Simulation summary

1. Mg3 Se4 Zn1 [Cmmm, #65]: GGA-PBEsol a-axis length 7.646 angstrom, length of lattice vector b 10.84 angstrom, unit-cell parameter c 3.817 angstrom
2. Pb4 S3 Te1 [Pm3̄m, #221]: GGA-PBE V/N 29.5 Å^3/atom
3. C1 Hf1 N1 Ti1 [P4/mmm, #123]: PET-MAD-S 1.6 (machine-learned potential) V/N 11.1 Å^3/atom
4. monoclinic zinc tungsten oxide, phosphorus on the oxygen site (P_O) (2-fold site), 1 in 16: DFT-LDA net spin magnetization integrated over the cell 1 μB, maximum local spin moment 0.552 μB
5. Ag1 Mg1 [R3̄m, #166], neutral oxygen interstitial (Oᵢ), 32-atom cell: DFT-LDA N(E) within ~0.4 eV of EF 0.300 states/eV per atom
6. In1 N3 Sc2 [Pmmm, #47]: r²SCAN theoretical band gap 1.10 eV
7. Sr2ScNbO6 [P4/mmm]: GGA-PBEsol a-axis length 4.027 angstrom, unit-cell parameter c 8.094 angstrom, mass density 5.175 g/cm3, mean nearest-neighbour distance 2.124 angstrom, mean Nb–neighbor distance (6 nearest neighbors) 1.984 angstrom
8. ZrTiSi4 [P2/c], (001) surface, 4.3 Å film: GGA-PBEsol surface formation energy 2.03 J m⁻²
9. C2 Si1 Ti1 [P6₃mc, #186]: GGA-PBEsol θD^el 677.0 K
10. Hf3 O8 Zr1 [Pmm2, #25]: DFT-LDA a-axis length 3.542 angstrom, length of lattice vector b 7.083 angstrom, unit-cell parameter c 5.089 angstrom
11. silicon dioxide(110) [I4̄, #82], 12.5 Å film: HSE06@PBE theoretical direct gap Eg,dir 5.649 eV; vs measured: bulk SiO2 (P42/mnm): optical gap 8.75 eV (single crystal, 290 K, optical absorption threshold)
12. Pb1 Se4 Sn3 [Pm3̄m, #221]: PET-MAD-S 1.6 (machine-learned potential) θD^el 212.3 K